DFT results

At the DFT-PBE level, PbFCl-type BaFCl shows a lattice constant a of 4.426 Å, a lattice constant c of 7.320 Å, a density of 4.441 g/cm³ and a mean distance to the nearest neighbour of 2.861 Å. In experiments on it, a = 4.38, c = 7.23 Å (E01 type, X-ray diffraction) and the density is 4.51 g/cm³ (tetragonal, 291 K). According to DFT-PBEsol, Zn₄ZrP₂As₂ (space group P4/mmm) (biaxial ε∥ = +2%, (001) plane) has a lattice constant a of 3.976 Å, a lattice constant c of 11.24 Å, a density of 5.277 g/cm³, a mean distance to the nearest neighbour of 2.470 Å, a shortest distance from Zn to its first shell of neighbours of 2.358 Å and a longest distance from Zn to its first shell of neighbours of 2.811 Å. According to DFT-PBEsol, HfZrCN (space group R3m) (-1.5% biaxial strain in the (0001) plane) has a lattice constant a of 3.193 Å, a lattice constant c of 16.05 Å, a density of 10.39 g/cm³, a mean distance to the nearest neighbour of 2.266 Å, a shortest distance from Zr to its first shell of neighbours of 2.282 Å and a longest distance from Zr to its first shell of neighbours of 2.302 Å. According to DFT-PBE, hollandite-type KIr₄O₈ (space group I4/m) (biaxial ε∥ = -1%, (001) plane) has a lattice constant a of 9.981 Å, a lattice constant c of 3.226 Å, a density of 9.673 g/cm³, a mean distance to the nearest neighbour of 2.069 Å, a shortest distance from Ir to its first shell of neighbours of 1.963 Å and a longest distance from Ir to its first shell of neighbours of 2.081 Å. Measurements on unstrained KIr4O8 (I4/m) find a = 10.049, c = 3.15 Å (110 K, diffraction).